Simulation summary

Na6PbO5 (space group I4mm) by WC → volume per atom 14.1 Å3/atom [lab value: volume 13.72 Å³/atom (diffraction)]
Eu3Ga (space group Fm-3m) by SevenNet-l3i5 (machine-learned potential) → volume per atom 30.8 Å3/atom
PbCs2O3 (space group Cmcm) by r²SCAN → volume per atom 22.6 Å3/atom
tetragonal CsReO4 (space group I41/amd) by PBE → volume per atom 23.2 Å3/atom
In3GaTe2Se2 (space group P3m1), +0.5% biaxial strain in the (0001) plane by PET-OMAD-S+D3(BJ) (machine-learned potential) → volume per atom 28.9 Å3/atom
InMg (space group Pm-3m) by r²SCAN → volume per atom 22.8 Å3/atom [lab value: InMg (P4/mmm): volume 23.03 Å³/atom (diffraction)]
ordered PbS0.5Se0.5 (space group R-3m) by MACE-MPA-0 (machine-learned potential) → volume per atom 28.7 Å3/atom
HfMo2 (space group Fd-3m), -0.5% uniaxial strain along [110] by PBEsol → volume per atom 17.5 Å3/atom [lab value: unstrained HfMo2 (Fd-3m): volume 17.93 Å³/atom (diffraction)]
AlGa2N3 (space group P3m1), uniaxially strained by -1.2% along [11-20] by PET-MAD-S 1.6+D3(BJ) (machine-learned potential) → volume per atom 10.9 Å3/atom
fluorite-type CoSi2 (space group Fm-3m), under 6 GPa pressure by PBEsol → volume per atom 12.2 Å3/atom [lab value: CoSi2 (Fm-3m) at ambient pressure: volume 12.87 Å³/atom (diffraction)]
ordered GaP0.5As0.5 (space group Pmc21), uniaxially strained by +1.2% along [010] by PBE → volume per atom 22.4 Å3/atom
ordered W0.75Mo0.25Se2 (space group P-6m2) by PBE+D3(BJ) → volume per atom 19.8 Å3/atom
Al2CuNi (space group Imm2), uniaxially strained by +0.5% along [001] by PET-MAD-S 1.6 (machine-learned potential) → volume per atom 12.8 Å3/atom
Sn2Ba2N3F3 (space group Cm) by PET-MAD-S 1.6 (machine-learned potential) → volume per atom 16.6 Å3/atom
Ge2Si (space group P3m1) by Tersoff (force field) → volume per atom 21.7 Å3/atom
Mn2CuBa2As4 (space group Ibam) by PBE → volume per atom 23.5 Å3/atom